Calculated properties

Formula; Space group; Case; measured; Method; Remark; Result
Tl2GeS3; P-1; -; -; r²SCAN+rVV10; -; incompressibility 22 GPa
alpha-Fe (310) surface; -; -; Fe (bcc, Im-3m): work function = 4.68 eV (He I UPS); r²SCAN+rVV10; -; workfunction 4.09 eV
TaZrC2 (10-14) surface; R-3m; -; -; r²SCAN; -; surface energy σ 1.67 J m-2
wurtzite GaP; -; -; -; r²SCAN; -; "lattice contribution to the thermal conductivity at 300 K, maximized over direction (Boltzmann equation, r2SCAN functional) 111.19 W m⁻¹ K⁻¹; increase in κL from natural abundance to isotopically pure at 300 K in r2SCAN 10.2 %"
SnCdCu2Te2Se2; C2; temperature: 300; -; r²SCAN+rVV10; -; κL,c(300 K) from DFT (r2SCAN) + phonon BTE 4.14 W m⁻¹ K⁻¹
La4Cu3Sb8; I-42m; -; -; r²SCAN; -; "mean interband contribution to Im ε between 800 and 2500 nm 14.6; ⟨σ_abs⟩/V over the 700–1350 nm band for a small sphere in H₂O 8.1 μm² per μm³; ⟨σ_abs⟩/V over the 400–700 nm band for a small sphere in H₂O 14.4 μm² per μm³"
Sr4SbAsO; P4/nmm; -; -; r²SCAN; -; "crystallographic density Dx 4.58 g/cm³; decomposition energy (negative if stable) -1 meV/atom; crystal binding energy relative to isolated atoms 4.04 eV atom⁻¹"
cubic Mg2Si; -; gap: G0W0; -; r²SCAN with the gap of G₀W₀@r²SCAN, with independent particles; -; "largest principal static electronic refractive index n(0) 3.56; Wemple–DiDomenico oscillator energy 3.5 eV"
Sc7Cl12; R-3; -; -; r²SCAN; -; "maximum local moment m_max 0.53 μ_B; saturation magnetization 0.00 T"
Nb2AsO6F; Imma; -; -; G₀W₀@r²SCAN (with r²SCAN's spin-orbit coupling added); -; "calculated smallest direct gap from G0W0 with spin-orbit coupling 2.94 eV; calculated energy of the minimum direct gap above Eg in G₀W₀ with SO coupling 0.05 eV"
SnY2Se; I4_1/amd; temperature: 300, mass of: Se, mass: 32.0; -; Boltzmann equation in r²SCAN+rVV10, with Se's mass set to 32; -; "mean phonon Γ/ω at 300 K (r2SCAN BTE, atomic mass of one species altered) 1.21 %; coherence fraction κC/(κP + κC) at 300 K from r2SCAN BTE calculations with one element's mass modified 1.72 %; r2SCAN BTE 4ph share of heat-carrying phonon scattering at T = 300 K with mass substitution on one element 8.5 %; phonon MFP at 50% κL accumulation at 300 K from the r2SCAN BTE with the atomic mass of one element modified 56.7 nm"
Hg2PbO4; C2/m; -; -; r²SCAN; -; "crystallographic density Dx 10.18 g/cm³; decomposition energy (negative if stable) 27 meV/atom; crystal binding energy relative to isolated atoms 2.78 eV atom⁻¹"
AlHg2CuTe4; I-4; temperature: 600, bands: hse06, carriers: electrons, doping: 19; -; strained cells' stresses (r²SCAN+rVV10); -; input longitudinal modulus for the AMSET calculation 76 GPa
RbPO3; P21/c; -; -; r²SCAN; -; "crystallographic density Dx 3.29 g/cm³; decomposition energy (negative if stable) -85 meV/atom; crystal binding energy relative to isolated atoms 4.98 eV atom⁻¹"
GdCrO3; Pnma; -; -; r²SCAN; with a line 95% as strong at 444 cm⁻¹; position of the strongest infrared absorption line 389 cm-1
CuMgInTe3; C2221; temperature: 300; -; r²SCAN+rVV10; -; κL,c(300 K) from DFT (r2SCAN) + phonon BTE 7.08 W m⁻¹ K⁻¹
AgRb5I4; I4/mmm; -; -; r²SCAN+rVV10; -; volume 48.2 Å^3/atom
vysotskite (PdS); P42/m; -; band gap = 1.6 eV (approximate, n-type); r²SCAN; -; calculated minimum direct band gap 0.30 eV
BaPbHf2O6; Imm2; -; -; HSE06; -; "calculated minimum direct band gap 5.12 eV; crystallographic density Dx 9.15 g/cm³; decomposition energy (negative if stable) 21 meV/atom"
Mg3Al2S6; R3; (11-23) surface; -; r²SCAN+rVV10; -; surface energy σ 0.70 J m-2
V2Mg3O8; Cmce; temperature: 300, mass of: Mg, mass: 139.0; -; Boltzmann equation in r²SCAN, with Mg's mass set to 139; -; "coherence fraction κC/(κP + κC) at 300 K from r2SCAN BTE calculations with one element's mass modified 5.00 %; r2SCAN BTE 4ph share of heat-carrying phonon scattering at T = 300 K with mass substitution on one element 5.0 %; phonon MFP at 50% κL accumulation at 300 K from the r2SCAN BTE with the atomic mass of one element modified 88.2 nm; lattice thermal conductivity along the a axis at 300 K from the Boltzmann transport equation in r2SCAN with the atomic mass of one element changed 5.97 W m⁻¹ K⁻¹; κl,b (300 K, BTE, r2SCAN, mass substitution on one element) 5.39 W m⁻¹ K⁻¹; c-axis lattice thermal conductivity at 300 K from the Boltzmann transport equation in r2SCAN with the atomic mass of one element altered 6.38 W m⁻¹ K⁻¹"
InMg2CuS4 (101) surface; I-42m; -; -; r²SCAN; -; surface energy σ 0.67 J m-2
Sn2Mg4Sr; P4_2/mnm; -; -; r²SCAN; -; magnetization M 0.00 μ_B/atom
Bi5Sn2Na4; P2/m; -; -; r²SCAN+rVV10; -; "crystallographic density Dx 7.26 g/cm³; decomposition energy (negative if stable) 42 meV/atom; crystal binding energy relative to isolated atoms 2.44 eV atom⁻¹; density of states at the Fermi level 0.36 per eV per atom"
In2TiZr9; Pmmm; -; -; r²SCAN; -; incompressibility 92 GPa
CaGdO2; R-3m; (10-14) surface; -; r²SCAN; -; workfunction 2.91 eV
Sn2ZrSe4; Pbam; -; -; r²SCAN+rVV10; -; magnetization M 0.00 μ_B/atom
6H-perovskite Ir2Ba3LiO9; -; -; -; Meep, on r²SCAN with the gap of HSE06; -; "WGP ER (λ = 365 nm) 6.7 dB; pass-axis transmittance of the wire grid at 365 nm 72 %"
TaMg2N3; Cmc2_1; temperature: 300, mass of: Ta, mass: 24.3; -; Boltzmann equation in r²SCAN, with Ta's mass set to 24.3; -; "coherence fraction κC/(κP + κC) at 300 K from r2SCAN BTE calculations with one element's mass modified 0.69 %; r2SCAN BTE 4ph share of heat-carrying phonon scattering at T = 300 K with mass substitution on one element 3.1 %; phonon MFP at 50% κL accumulation at 300 K from the r2SCAN BTE with the atomic mass of one element modified 98.6 nm; lattice thermal conductivity along the a axis at 300 K from the Boltzmann transport equation in r2SCAN with the atomic mass of one element changed 43.44 W m⁻¹ K⁻¹; κl,b (300 K, BTE, r2SCAN, mass substitution on one element) 47.62 W m⁻¹ K⁻¹; c-axis lattice thermal conductivity at 300 K from the Boltzmann transport equation in r2SCAN with the atomic mass of one element altered 56.91 W m⁻¹ K⁻¹"
Bi6Al2Ca5 (201) surface; Pbam; -; -; r²SCAN+rVV10; -; surface energy σ 0.63 J m-2
NiSO4; Cmcm; -; -; Boltzmann equation in r²SCAN+U+rVV10; -; "relative contribution of phonon coherences to the lattice thermal conductivity at 300 K (BTE, r2SCAN+U) 1.83 %; mean fractional linewidth ⟨Γ/ω⟩ at T = 300 K from the r2SCAN+U phonon Boltzmann equation 1.13 %"
Cs2Mg2Te3; C2/m; -; -; an independent-particle absorption spectrum (r²SCAN+rVV10, shifted to HSE06's gap); -; "calculated energy of the absorption threshold above the fundamental gap 0.73 eV; optical anisotropy Δn (589 nm) 0.025; index of refraction at 589 nm 2.28"